rhombohedral BiInMn2O6 (bismuth indium manganese oxide) (R3) was studied in PBE+U, where its net magnetic moment μ equals 0.80 μB per atom.
trigonal ordered SnS1.5Se0.5 (P3m1) (-2.4% (0001) biaxial strain) was studied in PBE+D3(BJ), where its mean atomic volume equals 22.7 Å³/atom.
Within r2SCAN meta-GGA, tetragonal Ge3MoSi3W2 (I4mm) (-2% (001) biaxial strain) is found to have a lattice parameter along the a axis of 3.201 Å, a unit cell dimension c of 24.22 Å, a mass density of 10.24 g/cm³, an average nearest-neighbour interatomic distance of 2.612 Å, a distance from tungsten to the closest atom in its first coordination shell of 2.602 Å and a longest W–neighbour distance in the first coordination sphere of 2.842 Å.
Within DFT (PBEsol), monoclinic ordered W0.6Mo0.4C (Cm) (+0.75% (100) biaxial strain) is found to have a DOS within ~0.2 eV of E_F of 0.177 states/eV per atom, a strain-induced change in total energy of 2.854 meV/atom and an average in-plane stress (σ_xx + σ_yy)/2 (tensile > 0) of 6.162 GPa.
monoclinic In2GaScN4 (indium gallium scandium nitride) (Cm) was studied in DFT (PBE), where its computed smallest valence-to-conduction band gap at the same k-point equals 0.904 eV.
cubic aluminium trifluoride was studied in DFT (PBE) (remark: without LO-TO splitting), where its highest Γ-point phonon frequency equals 629 cm^-1.
hexagonal zinc monoselenide was studied in DFT-LDA, where its isotropic shear modulus μ (Hill approximation) equals 30.61 GPa, its Young's modulus (Voigt–Reuss–Hill average) equals 80.32 GPa, its elastic stiffness constant C11 equals 114.6 GPa, its elastic stiffness constant C12 equals 54.49 GPa and its elastic stiffness constant C13 equals 41.71 GPa. Experimentally, ZnSe (F-43m) has a shear modulus of 28.5 GPa (polycrystal) and a Young's modulus of 70 GPa (CVD material).
Within LAK, TiSiC2 (P3m1) (remark: doubtful: it includes the strain energy of another functional's geometry) is found to have an enthalpy of formation of -0.23 eV/atom.
L12 InNi3 was studied in rSCAN, where its enthalpy of formation equals -0.05 eV/atom. When InNi3 (P63/mmc) is measured, the formation enthalpy is -46.93 kJ/mol (298.15 K, experimental value quoted from Schmid).
Within DFT (PBEsol), orthorhombic Ti2NbVO8 (titanium niobium vanadium oxide) (Immm) (-2.4% biaxial strain in (010), no Poisson relaxation) is found to have an average nearest-neighbour interatomic distance of 1.924 Å, a distance from titanium to the closest atom in its first coordination shell of 1.920 Å and a longest Ti–neighbour distance in the first coordination sphere of 1.951 Å.
trigonal nickelous bromide (NiBr2) (P-3m1) (initially octahedrally coordinated, 1T) was studied in DFT-LDA, where its net magnetic moment μ equals 0.67 μB per atom.
Within MACE-MPA-0 (machine-learned potential), orthorhombic Ba2SrPb3O9 (barium strontium lead oxide) (Cmmm) is found to have a frequency of the lowest Γ-point optical mode (negative values denote imaginary frequencies) of -127.7 cm^-1.